First-principles data

crystal & space group & system & observed & theory & remark & result \\
\hline
2H-niobium(IV) sulfide & P6$_3$/mmc & - & - & AM05+U+SOC & - & average DOS within approximately ±0.4 eV of the Fermi level 0.725 states/eV per atom \\
Pt3Ag5 & R-3m & Cu substituting for Ag (site 1 of 3), 1 in 20 & - & DFT (PBEsol) & - & average DOS within approximately ±0.4 eV of the Fermi level 0.437 states/eV per atom \\
FeO$_6$Sr$_2$Ta & P2$_1$/c & - & volume 12.57 Å³/atom (diffraction) & r2SCAN meta-GGA & not the ground state & average volume per atom 13 Å^3/atom \\
P$_2$PtSc$_6$Se$_3$ & P$\bar{1}$ & neutral Se vacancy defect (Vac$_{Se}$) (site 2 of 2), 36-atom cell, from the pure elements & - & MACE-MPA-0 (machine-learned potential) & - & defect formation energy 3.8 eV \\
CrNi$_2$(001) slab & I4/mmm & 5.3 Å film & - & BLYP & - & average DOS within approximately ±0.2 eV of the Fermi level 1.370 states/eV per atom \\
rubidium metavanadate(010) slab & Pbcm & 17.0 Å film & - & r2SCAN meta-GGA & - & mean NN distance 1.931 Å; distance between the top and bottom atomic planes of the slab 16.27 Å; min. internuclear distance 1.632 Å \\
orthorhombic copper germanium selenide & - & - & - & r²SCAN+SOC & - & average DOS within approximately ±0.4 eV of the Fermi level 0.171 states/eV per atom \\
AlAsIn$_2$N$_2$(100) slab & Imm2 & 7.3 Å film & - & r2SCAN meta-GGA & - & E$_{vac}$ − E$_{CBM}$ 4.3 eV \\